Computed values

Task: estimate the PBEsol result for a Nb substitutional on Ta (Nb_{Ta}) (site 2 of 2) in MoTa3W4 (P4/mmm) (1 out of 12).
Answer: density of states within about 0.4 eV of the Fermi level 0.526 states/eV per atom

Task: estimate the rev-vdW-DF2 result for Ba4Te3SeS4 (Cm) (remark: doubtful: the cell and its end members may not have kept one structure).
Answer: energy of mixing from BaSeS and BaTeS in the Cmcm structure 4.596 meV/atom

Task: estimate the HSE06 result for a Pt substitutional on Sn (Pt_{Sn}) in hexagonal SnTi3 (1 out of 6).
Answer: density of states within about 0.4 eV of the Fermi level 0.705 states/eV per atom

Task: estimate the LDA result for the (100) surface of WCo2Ni (I-4m2) (7.1 Å film).
Answer: density of states within about 0.2 eV of the Fermi level 1.369 states/eV per atom, spin polarisation near the Fermi level -26.61 % and largest spin moment on one atom 1.443 μB

Q: What does TASK give for Pb2Se2SnTe (P3m1)?
A: The calculated widest gap near the Fermi level is 1.155 eV and the calculated gap between filled and empty levels is 1.155 eV.

Q: What does PBEsol give for FePdNi3 (P-1) (remark: without LO-TO splitting)?
A: The highest zone-center phonon frequency is 300 cm-1.

Q: What does HSE06 give for a Si substitutional on In (Si_{In}) in Hf3InN2 (P63/mmc) (1 out of 6) (remark: doubtful: it includes the strain energy of another functional's geometry)?
A: The substitution energy is -0.15 eV.

Q: What does LDA give for the (010) face of AlF6In2 (C2/m) (thickness t = 3.6 Å) (remark: doubtful)?
A: The work function is 6.08 eV.

Q: What does vdW-DF-C09 give for Ge3Ni6SiTi (P-6m2) (remark: doubtful: it includes the strain energy of another functional's geometry)?
A: The formation energy is -0.42 eV/atom.

Task: estimate the HSE03 result for the (110) face of BaCoO5Ta (C2/c) (thickness t = 10.6 Å).
Answer: net magnetic moment 0.50 μB/atom

Task: estimate the PBEsol result for the (100) face of alpha-IrV (Cmmm) (thickness t = 8.6 Å).
Answer: work function 4.68 eV

Task: estimate the PBEsol result for the (10-10) face of Cu3Ga6La2 (P-62m) (thickness t = 19.7 Å) (remark: doubtful: the cells may differ in a second way, such as a distortion that only some of them made, so their differences needn't come from the stated change).
Answer: surface energy 1.23 J/m2

Task: estimate the r2SCAN+D3(BJ) result for F5O3V4 (Imm2).
Answer: largest spin moment on one atom 1.939 μB

Q: What does LDA give for Ga3Ge2Sc3Zn (P-62m)?
A: The density of states within about 0.2 eV of the Fermi level is 0.470 states/eV per atom.

Task: estimate the r2SCAN result for GaPd2SiSr (P4/nmm).
Answer: density of states within about 0.4 eV of the Fermi level 0.523 states/eV per atom

Q: What does r2SCAN give for neutral interstitial Ca (Ca_{i}) in CaN2Sn (I-42d) (32-atom host supercell)?
A: The calculated widest gap near the Fermi level is 1.175 eV and the calculated gap between filled and empty levels is 1.175 eV.
Experimentally, undoped CaN2Sn (R-3m) has a band gap of 2.3 eV (UV-vis diffuse reflectance).

Q: What does LDA give for the (010) face of Ga3NPSb (Cm) (thickness t = 5.6 Å)?
A: The electron affinity is 4.69 eV.

Task: estimate the r2SCAN result for the (010) face of Fe6Ni5Pd (Cmmm) (thickness t = 10.6 Å).
Answer: surface energy 2.55 J/m2

Task: estimate the HSE06 result for Au substituting for Cd in CdCN2 (R-3m) (1 in 8).
Answer: calculated gap between filled and empty levels 1.162 eV, net spin moment of the cell 1 μB and largest spin moment on one atom 0.465 μB

Task: estimate the PBEsol result for the (110) face of HfRhScZn (P4mm) (thickness t = 9.1 Å).
Answer: surface energy 1.61 J/m2

Task: estimate the r2SCAN result for a Bi substitutional on Te (Bi_{Te}) (site 1 of 2) in Cu2MgSSiTe3 (Cm) (1 out of 12).
Answer: calculated widest gap near the Fermi level 1.023 eV and calculated gap between filled and empty levels 0.000 eV

Task: estimate the HSE06 result for a two-dimensional crystal of Pt2SSe2Te (P21) (3-layer stack).
Answer: mean electron effective mass 0.71 m_e

Task: estimate the HSEsol result for a Hf substitutional on Al (Hf_{Al}) in MoSi2-type AlCr2 (1 out of 9).
Answer: density of states within about 0.4 eV of the Fermi level 0.455 states/eV per atom

Task: estimate the HSE06 result for Fe2RuNi2Cu (C2).
Answer: net magnetic moment 1.16 μB/atom

Task: estimate the r2SCAN result for a neutral Sc vacancy (V_{Sc}) in AsScSr (P4/nmm) (48-atom host supercell).
Answer: mean outward shift of the defect site's first shell of neighbours -0.082 Å and largest shift of a host atom 0.298 Å

Q: What does r2SCAN+D3(BJ)+SOC give for Sb3Se2 (R-3m)?
A: The density of states within about 0.4 eV of the Fermi level is 0.473 states/eV per atom.

Q: What does PBEsol give for a W substitutional on Sn (W_{Sn}) in A15 Mo3Sn (Pm-3n) (1 out of 8)?
A: The density of states within about 0.4 eV of the Fermi level is 0.661 states/eV per atom.

Q: What does PET-OMat-S (machine-learned potential) give for MgSc2YZn4 (R-3m)?
A: The bulk modulus is 63 GPa.

Q: What does PBEsol+D3(BJ) give for a (100)-oriented film of AlCuZn2 (with a thickness of about 9 Å, orientation given in the ordered crystal's own axes) (remark: doubtful)?
A: The density of states within about 0.2 eV of the Fermi level is 0.291 states/eV per atom.

Task: estimate the r2SCAN result for the (11-20) face of FeIO6Sr (P312) (thickness t = 7.8 Å) (remark: not the ground state; doubtful: two programs disagree under PBEsol).
Answer: surface energy 0.97 J/m2

Q: What does PBEsol+DMFT give for Al8FeMn7 (I4/mmm) (small pair separation)?
A: The largest lasting moment of a d shell in the paramagnet is 2.339 μB and the largest instantaneous moment of a d shell is 2.791 μB.

Task: estimate the HSEsol result for a Co substitutional on Ru (Co_{Ru}) in B2MgRu2 (P4/mbm) (1 out of 12).
Answer: density of states within about 0.4 eV of the Fermi level 0.212 states/eV per atom